DFT results

crystal  space group  system  experiment  functional  remark  result
tetragonal Al1 Na1 Si1  P4/nmm, #129  Ga incorporated on the Si sublattice (GaSi), 1 of 8 replaced  -  PET-OMat-S (machine-learned potential)  -  energy of substitution 0.18 eV
cubic technetium (Tc)  Fm-3m, #225  (001) facet, 3.9 Å slab  -  PBE+rVV10L  -  DOS within ~0.2 eV of EF 1.283 states/eV per atom
orthorhombic ordered In0.4Al0.6P  Imm2, #44  (100) facet, 6.0 Å slab  -  DFT-PBEsol  -  mean NN distance 2.385 angstrom; film thickness measured between the outermost atomic centers 4.517 angstrom; shortest interatomic distance d_min 2.322 angstrom
monoclinic Cd6 Mg2 S3 Se4 Te1  Cm, #8  -  -  HSE06@PBE  -  calculated bandgap 1.90 eV
rhombohedral Cd2 Hg1 Mg2 Te5  R3m, #160  Sb incorporated on the Cd sublattice (SbCd) (site 1 of 2), 16.7% Sb doping  -  TPSS  doubtful: the moment doesn't fit the electron count, so bands are partly filled on this k-mesh  net spin magnetic moment per cell 0.778 μB; maximum atom-resolved spin moment 0.182 μB
Pb8Se3STe4  I4/mmm  -  -  DFT-r2SCAN  -  hole effective mass mh* harmonically averaged over directions 0.113 m0
rhombohedral cobalt metastannate (CoSnO3)  R-3, #148  -  -  PBE+rVV10L  -  maximum atom-resolved spin moment 2.588 μB
tetragonal B2 Cr1 Nb2  P4/mbm, #127  neutral Nb-site vacancy (VNb), 30-atom simulation cell  -  DFT-PBE  -  average outward displacement of the defect's nearest neighbors -0.011 angstrom; largest displacement of a host atom 0.047 angstrom
rhombohedral As1 Ga2 In2 P3  R3m, #160  (11-20) facet, 6.1 Å slab  -  PET-OMAD-S (machine-learned potential)  -  surface formation energy 0.68 J/m2
CoNi2Si6  Immm  -  -  DFT-r2SCAN  -  DOS within ~0.4 eV of EF 0.140 states/eV per atom
orthorhombic lead selenide (PbSe)  Cmcm, #63  nanosheet, N = 2 layers  -  rev-vdW-DF2  -  mean NN distance 2.835 angstrom; thickness d from the bottommost to the topmost atom 8.842 angstrom; mean spacing of neighbouring layers 6.000 angstrom
monoclinic ordered TaAs0.5P0.5  Pc, #7  -  -  DFT-PBE  -  mean atomic volume 16.7 Å3/atom
rhombohedral Bi1 Sb1 Sn1 Te4  R3m, #160  neutral Bi antisite on the Sn site (BiSn), 28-atom simulation cell  -  rev-vdW-DF2  -  average outward displacement of the defect's nearest neighbors 0.013 angstrom; largest displacement of a host atom 0.079 angstrom
tetragonal lead titanate  P4mm, #99  neutral Ti antisite on the Pb site (TiPb), 30-atom simulation cell  -  DFT-PBEsol  doubtful: the moment doesn't fit the electron count, so bands are partly filled on this k-mesh  net spin magnetic moment per cell 1.18 μB; maximum atom-resolved spin moment 0.744 μB
rhombohedral Al1 In1 O3  R3c, #161  -  -  DFT-r2SCAN  -  formation enthalpy -2.56 eV atom⁻¹
silicon (Si)  -  -  shear modulus 64 GPa (300 K), Young's modulus 160 GPa (roughly), C11 165 GPa (diamond, Brillouin scattering of the LA mode), C12 63.9 GPa (diamond, single crystal, pure), C44 80.36 GPa, Poisson's ratio 0.28 (diamond cubic, 300 K, (100) orientation)  rSCAN  -  Hill-averaged shear modulus GH 69.77 GPa; VRH Young's modulus 168.9 GPa; elastic modulus C11 169.1 GPa; elastic modulus C12 61.13 GPa; elastic modulus C44 82.83 GPa; Hill-averaged Poisson ratio 0.210